DFT results

Task: estimate the DFT-HSE06 result for CaPtWO6 (P312) (cell parameters taken from SrPtWO6) (remark: without LO-TO splitting).
Answer: highest optical phonon frequency at Γ 769 cm-1

Task: estimate the DFT-r2SCAN result for In3Ga2AlP6 (C222).
Answer: atomic volume 22.9 Å3/atom

Task: estimate the DFT-PBEsol result for TaV3O10 (P1).
Answer: low-frequency dielectric constant 37.8

Task: estimate the r²SCAN+D3(BJ) result for Pd3TeS5 (Cm).
Answer: heat of formation -0.32 eV atom⁻¹

Q: What does optB86b-vdW give for Bi3SbSe4Te2 (Cm) (remark: doubtful: it includes the strain energy of another functional's geometry)?
A: The heat of formation is -0.31 eV atom⁻¹.

Q: What does PET-OMAD-S (machine-learned potential) give for Ga5BN6 (P3m1)?
A: The isotropic shear modulus μ (Hill approximation) is 64.25 GPa, the E_VRH is 173.9 GPa, the elastic tensor component C11 is 265.1 GPa, the elastic tensor component C12 is 205.7 GPa, the elastic tensor component C13 is 99.04 GPa and the elastic tensor component C33 is 440.4 GPa.

As measured, CClN (Pmmn) at ambient pressure has a highest zone-centre phonon of 2210 cm⁻¹ (polycrystal, 78 K, Raman).
Q: What does PET-OMAD-S+D3(BJ) (machine-learned potential) give for CClN (Pmmn) (at 3 GPa) (remark: without LO-TO splitting)?
A: The highest optical phonon frequency at Γ is 2232 cm-1.

Task: estimate the DFT (LDA) result for BaSrSe2O6 (R-3) (+1.5% strain along [1-100], no Poisson relaxation).
Answer: calculated minimum direct energy gap 4.229 eV

Task: estimate the r²SCAN+rVV10 result for HfV2S2Se4 (P3m1) (remark: without LO-TO splitting).
Answer: highest optical phonon frequency at Γ 343 cm-1

Q: What does DFT-PBEsol give for paraelectric BaAl2O4 (uniaxially strained by +1.5% along [1-100])?
A: The lowest Γ-point phonon frequency excluding acoustic modes (imaginary reported as negative) is 19.39 cm-1.

Q: What does DFT-PBEsol give for CaHfN2 (I41/amd)?
A: The density ρ is 8.121 g/cm3, the average nearest-neighbour interatomic distance is 2.209 Å, the lattice constant a is 4.620 Å, the cell parameter along the c axis is 9.449 Å and the ⟨dNN⟩ (Ca site, 6-fold coordination) is 2.396 Å.

In experiments on MoTe2 (P63/mmc), the smallest direct gap is 1.03 eV (room-temperature photoluminescence).
Q: What does DFT-HSE06 give for 3R-MoTe2 (R3m)?
A: The calculated minimum direct energy gap is 1.547 eV.